Computed values

When MoGe₆₃ (space group P4̄3m, cubic) is calculated with r²SCAN, the maximum on-site magnetic moment is 1.38 μ_B, the saturation magnetization is 0.00 T and the energy of the lowest non-ferromagnetic order relative to the ferromagnetic state is -4 meV per magnetic atom.
When Sr2Mn2O5 (Pbam) is measured, the ordered moment is 3.44 μB (for Mn, at 20 K, by neutron diffraction, on a powder). When Sr2Mn2O5 (space group Pbam) is calculated with r2SCAN+U, the maximum on-site magnetic moment is 3.19 μ_B, the saturation magnetization is 0.00 T and the energy of the lowest non-ferromagnetic order relative to the ferromagnetic state is -44 meV per magnetic atom.
When BaMn₂V₂O₈ (space group I4₁/acd, tetragonal) is calculated with r2SCAN+U, the maximum on-site magnetic moment is 4.15 μ_B, the saturation magnetization is 0.00 T and the energy of the lowest non-ferromagnetic order relative to the ferromagnetic state is -42 meV per magnetic atom.
When Fe2Ga3 (space group P-3m1) is calculated with GGA-PBEsol, the maximum on-site magnetic moment is 1.87 μ_B, the saturation magnetization is 0.00 T, the magnitude of the spin polarization at the Fermi level is 0.00 % and the energy of the lowest non-ferromagnetic order relative to the ferromagnetic state is -22 meV per magnetic atom.
We ran r2SCAN+U on Lu16Cu15CoO48 (space group P-1) (remark: the magnetic order is undecided) and found that its maximum on-site magnetic moment is 1.75 μ_B, its saturation magnetization is 0.03 T and its energy of the lowest non-ferromagnetic order relative to the ferromagnetic state is 0.0 meV per magnetic atom.
We ran r²SCAN on Gd₂ZrO₅ (space group Pnma, orthorhombic) (remark: the magnetic order is undecided) and found that its maximum on-site magnetic moment is 6.84 μ_B, its saturation magnetization is 0.00 T and its energy of the lowest non-ferromagnetic order relative to the ferromagnetic state is -2 meV per magnetic atom.
When Nb₄VO₁₂ (space group P1, triclinic) is calculated with r2SCAN+U (remark: the magnetic order is undecided), the maximum on-site magnetic moment is 0.76 μ_B, the saturation magnetization is 0.05 T and the energy of the lowest non-ferromagnetic order relative to the ferromagnetic state is 0.0 meV per magnetic atom.
We ran r²SCAN on LaRh2Al3 (space group P6/mmm) (remark: the magnetic order is undecided) and found that its maximum on-site magnetic moment is 0.11 μ_B, its saturation magnetization is 0.06 T and its magnitude of the spin polarization at the Fermi level is 31 %.
We ran HSE on NiCo8Rh15S32 (space group C2/m) (remark: the magnetic order is undecided) and found that its maximum on-site magnetic moment is 2.50 μ_B, its saturation magnetization is 0.01 T and its energy of the lowest non-ferromagnetic order relative to the ferromagnetic state is -25 meV per magnetic atom.
When MnTi₂O₆ (space group P4₂/mnm, tetragonal) is calculated with r2SCAN+U, the maximum on-site magnetic moment is 2.59 μ_B, the saturation magnetization is 0.00 T and the energy of the lowest non-ferromagnetic order relative to the ferromagnetic state is -3 meV per magnetic atom.
When LaNi₄Pt (space group Cmmm, orthorhombic) is calculated with r2SCAN+rVV10, the maximum on-site magnetic moment is 0.56 μ_B, the saturation magnetization is 0.23 T, the magnitude of the spin polarization at the Fermi level is 54 % and the energy of the lowest non-ferromagnetic order relative to the ferromagnetic state is 24 meV per magnetic atom.
We ran B3LYP on Ba₇LuTa₁₆O₄₈ (space group Cm, monoclinic) (remark: the magnetic order is undecided) and found that its maximum on-site magnetic moment is 0.16 μ_B and its saturation magnetization is 0.01 T.
We ran r2SCAN+rVV10 on Ag₈Hg₄Sn₃MoSe₁₆ (space group Cm, monoclinic) (remark: the magnetic order is undecided) and found that its maximum on-site magnetic moment is 1.19 μ_B, its saturation magnetization is 0.03 T and its energy of the lowest non-ferromagnetic order relative to the ferromagnetic state is 0.0 meV per magnetic atom.
When Mg₈FeIr₇F₄₈ (space group R3̄, rhombohedral) is calculated with r²SCAN (remark: the magnetic order is undecided), the maximum on-site magnetic moment is 4.06 μ_B, the saturation magnetization is 0.04 T, the magnitude of the spin polarization at the Fermi level is 100 % and the energy of the lowest non-ferromagnetic order relative to the ferromagnetic state is -1 meV per magnetic atom.
When GdMg3Ni8 (space group R3m) is calculated with r²SCAN, the maximum on-site magnetic moment is 7.09 μ_B, the saturation magnetization is 0.37 T and the magnitude of the spin polarization at the Fermi level is 47 %.
In the lab, NpSn3 (Pm-3m) shows an ordered moment of 0.3 μB (AuCu3 type, for Np, Mössbauer resonance). When NpSn₃ (space group Pm3̄m, cubic) is calculated with r²SCAN, the maximum on-site magnetic moment is 3.84 μ_B, the saturation magnetization is 0.00 T, the magnitude of the spin polarization at the Fermi level is 0.00 % and the energy of the lowest non-ferromagnetic order relative to the ferromagnetic state is -125 meV per magnetic atom.
We ran r²SCAN on PuNbO₄ (space group C2/c, monoclinic) and found that its maximum on-site magnetic moment is 4.41 μ_B, its saturation magnetization is 0.00 T and its energy of the lowest non-ferromagnetic order relative to the ferromagnetic state is -2 meV per magnetic atom.
When Cs₁₂Pb₁₁CuBr₂₄Cl₁₂ (space group P1̄, triclinic) is calculated with HSEsol (remark: the magnetic order is undecided), the maximum on-site magnetic moment is 0.61 μ_B and the saturation magnetization is 0.01 T.
When Zr9C4O2 (space group P-3c1) is calculated with r²SCAN (remark: the magnetic order is undecided), the maximum on-site magnetic moment is 0.06 μ_B, the saturation magnetization is 0.05 T and the magnitude of the spin polarization at the Fermi level is 24 %.
When Co₃FeO₈ (space group Immm, orthorhombic) is calculated with r²SCAN, the maximum on-site magnetic moment is 1.66 μ_B, the saturation magnetization is 0.56 T, the magnitude of the spin polarization at the Fermi level is 100 % and the energy of the lowest non-ferromagnetic order relative to the ferromagnetic state is 9 meV per magnetic atom.
We ran r²SCAN on Fe₃Pd₂ (space group I4/mmm, tetragonal) and found that its maximum on-site magnetic moment is 3.27 μ_B, its saturation magnetization is 1.72 T, its magnitude of the spin polarization at the Fermi level is 56 % and its energy of the lowest non-ferromagnetic order relative to the ferromagnetic state is 54 meV per magnetic atom.
We ran r2SCAN+rVV10 on Zr3AlO (space group Pm-3m) (remark: the magnetic order is undecided) and found that its maximum on-site magnetic moment is 0.09 μ_B, its saturation magnetization is 0.10 T, its magnitude of the spin polarization at the Fermi level is 4 % and its energy of the lowest non-ferromagnetic order relative to the ferromagnetic state is 1 meV per magnetic atom.
When CaMgNi4 (space group F-43m) is calculated with r²SCAN, the maximum on-site magnetic moment is 0.39 μ_B, the saturation magnetization is 0.19 T, the magnitude of the spin polarization at the Fermi level is 46 % and the energy of the lowest non-ferromagnetic order relative to the ferromagnetic state is 9 meV per magnetic atom.
We ran r²SCAN on Sc₄NiIr₃ (space group I4/mmm, tetragonal) (remark: the magnetic order is undecided) and found that its maximum on-site magnetic moment is 0.24 μ_B, its saturation magnetization is 0.00 T, its magnitude of the spin polarization at the Fermi level is 0.00 % and its energy of the lowest non-ferromagnetic order relative to the ferromagnetic state is -2 meV per magnetic atom.
When Ti₁₅CrSi₁₆ (space group Cm, monoclinic) is calculated with r²SCAN, the maximum on-site magnetic moment is 2.49 μ_B, the saturation magnetization is 0.00 T, the magnitude of the spin polarization at the Fermi level is 0.00 % and the energy of the lowest non-ferromagnetic order relative to the ferromagnetic state is -4 meV per magnetic atom.
We ran r²SCAN on NiFeV4O12 (space group P2/m) (remark: the magnetic order is undecided) and found that its maximum on-site magnetic moment is 3.36 μ_B, its saturation magnetization is 0.35 T, its magnitude of the spin polarization at the Fermi level is 100 % and its energy of the lowest non-ferromagnetic order relative to the ferromagnetic state is -1 meV per magnetic atom.
When Cr₂Rh₄C (space group P3̄m1, trigonal) is calculated with r²SCAN, the maximum on-site magnetic moment is 0.94 μ_B, the saturation magnetization is 0.00 T, the magnitude of the spin polarization at the Fermi level is 0.00 % and the energy of the lowest non-ferromagnetic order relative to the ferromagnetic state is -29 meV per magnetic atom.
As measured, Mn0.50Zn0.50 (alloy, β1, CsCl type, Pm-3m) has an ordered moment of 3.4 μB (for Mn, canted, total Mn moment, neutron diffraction). When MnZn (space group Fd3̄m, cubic) is calculated with r²SCAN, the maximum on-site magnetic moment is 3.69 μ_B, the saturation magnetization is 0.00 T, the magnitude of the spin polarization at the Fermi level is 0.00 % and the energy of the lowest non-ferromagnetic order relative to the ferromagnetic state is -381 meV per magnetic atom.
We ran r2SCAN+rVV10 on Ta₂VSe₂S₄ (space group C2/m, monoclinic) and found that its maximum on-site magnetic moment is 1.84 μ_B, its saturation magnetization is 0.00 T, its magnitude of the spin polarization at the Fermi level is 0.00 % and its energy of the lowest non-ferromagnetic order relative to the ferromagnetic state is -95 meV per magnetic atom.
We ran r2SCANh on CuHg₈Zn₇O₁₆ (space group C2/m, monoclinic) (remark: the magnetic order is undecided) and found that its maximum on-site magnetic moment is 0.73 μ_B and its saturation magnetization is 0.00 T.
We ran r2SCAN+U on YCu₂O₄ (space group C2/c, monoclinic) and found that its maximum on-site magnetic moment is 0.64 μ_B, its saturation magnetization is 0.00 T and its energy of the lowest non-ferromagnetic order relative to the ferromagnetic state is -2 meV per magnetic atom.
We ran r2SCAN+U+rVV10 on Sc₂V₂O₇ (space group C2/m, monoclinic) and found that its maximum on-site magnetic moment is 0.83 μ_B, its saturation magnetization is 0.17 T and its energy of the lowest non-ferromagnetic order relative to the ferromagnetic state is 1 meV per magnetic atom.